Q: What does r2SCAN+D3(BJ)-ATM give for monoclinic Ge1 O8 Sb2 Sr1 (space group C2/m) (remark: doubtful: it includes the strain energy of another functional's geometry)?
A: The ΔHf is -1.77 eV per atom.

Measurements on unstrained BAs (cubic (zinc blende), F-43m) find a band gap of 1.82 eV (single crystal, 300 K, UV-visible absorption).
Q: What does DD-r2SCANH give for wurtzite boron monoarsenide ((10-10) biaxial strain, ε = +0.5%)?
A: The calculated E_gap is 1.77 eV.

Q: What does DD-r2SCANH give for CdGa4P4Se (space group R3m) (+1% uniaxial strain along [0001], other dimensions held)?
A: The calculated direct band gap is 2.200 eV.

Q: What does DFT (PBEsol) give for tetragonal Ga1 Nb2 (space group I4/mmm)?
A: The ΔHf is -0.22 eV per atom.

Task: estimate the DFT (LDA) result for trigonal Ca1 Cu2 Pb2 Sc1 (space group P-3m1).
Answer: mean density of states in a window of roughly ±0.2 eV centred on EF 0.479 states/eV per atom

Task: estimate the GFN1-xTB (tight binding) result for CuPt-ordered GaAlAs2 (space group R3m) (-0.75% biaxial strain in the (0001) plane).
Answer: average volume per atom 22.6 Å^3/atom

Q: What does DFT (PBEsol) give for monoclinic O4 Sn3 Zn1 (space group Pm)?
A: The hole eff. mass (directional harmonic avg.) is 1.463 mₑ.

Task: estimate the DFT (PBEsol) result for tetragonal Ga1 Li2 Lu1 S4 (space group I-4).
Answer: incompressibility 40 GPa

Task: estimate the DFT (PBEsol) result for orthorhombic Ir2 Rh1 (space group Immm).
Answer: lowest ω_opt(Γ) (< 0 if imaginary) 133.3 cm⁻¹, electron-phonon coupling parameter 0.385 and electronic mean free path ℓ at room temperature 8.131 nm

Q: What does DFT (PBEsol) give for rhombohedral In7 P6 Sb1 (space group R3m) (+4.5% shear deformation between [1-100] and [11-20])?
A: The E_strain is 5.014 meV per atom and the stress in shear is 1.413 GPa.

Task: estimate the DFT (PBEsol) result for trigonal Cd2 Hg1 S6 Zn3 (space group P3m1) ((10-10) biaxial strain, ε = -2%).
Answer: lowest ω_opt(Γ) (< 0 if imaginary) 21.32 cm⁻¹

Q: What does optB88-vdW give for monoclinic Hf2 S5 Se1 Ti1 (space group Cm) (+3% axial strain in the [100] direction)?
A: The calculated E_gap is 0.46 eV.

Q: What does DFT (r2SCAN) give for tetragonal Cu2 F2 S1 Se1 Sr2 (space group P4mm) (remark: doubtful)?
A: The hole eff. mass (directional harmonic avg.) is 0.876 mₑ.

Q: What does DFT (r2SCAN) give for tetragonal Ge1 Sb4 Si1 Zn2 (space group I-4)?
A: The ΔHf is -0.04 eV per atom.

Task: estimate the DFT (LDA) result for CoGaGe (space group F-43m).
Answer: average volume per atom 14.1 Å^3/atom

Q: What does DFT (PBEsol) give for orthorhombic Ag4 Al1 Ga1 Pd4 (space group Cmmm)?
A: The density is 10.45 g cm⁻³, the nearest-neighbor distance averaged over all atoms is 2.681 Å, the length of lattice vector a is 4.080 Å, the lattice parameter b is 18.27 Å, the cell parameter along the c axis is 4.068 Å and the average distance from Al to its 12 nearest neighbors is 2.674 Å.